{"compound": "PdNiSi2", "space_group": "Pmn21", "system": "(010) surface, 5.3 Å film", "method": "DFT (LDA)", "remark": "doubtful", "mean density of states in a window of roughly ±0.2 eV centred on EF [states/eV per atom]": 0.681}
{"compound": "γ-tellurium(IV) oxide", "method": "DFT-PBE", "cell length a [Å]": 4.476, "cell parameter along the b axis [Å]": 5.129, "cell parameter along the c axis [Å]": 8.821, "ρ [g cm⁻³]": 5.235, "mean NN distance [Å]": 1.905, "smallest interatomic separation [Å]": 1.886, "experiment": "a = 4.343 Å (single crystal, 296 K, single-crystal X-ray diffraction, on the paper's own axes); TeO2 (paratellurite, P41212): density 6.043 g/cm³ (from unit cell)"}